At the r2SCAN+U, Reuss's bound at 300 K level, galaxite (MnAl₂O₄) shows a K0 of 193 GPa. When it is measured, the bulk modulus is 200 GPa (single crystal, Brillouin scattering).

At the optB86b-vdW level, rock-salt EuTe [Fm3̄m] shows a K0 of 38 GPa. In experiments on it, the bulk modulus is 35.7 GPa (77.6 K).

According to LAK, Reuss's bound, as under hydrostatic pressure, BaMgF₄ [Cmc2₁] has a K0 of 59 GPa. Measurements on BaMgF4 (Cmc21) find a bulk modulus of 60.65 GPa (orthorhombic, 293 K, adiabatic, Hill average of measured single-crystal constants, ultrasonic pulse).

At the PET-OMat, Reuss's bound at 300 K, on a structure that the potential relaxed and DFT didn't level, LiGdF₄ [I4₁/a] shows a K0 of 69 GPa. As measured, it has a bulk modulus of 76 GPa (Birch-Murnaghan fit).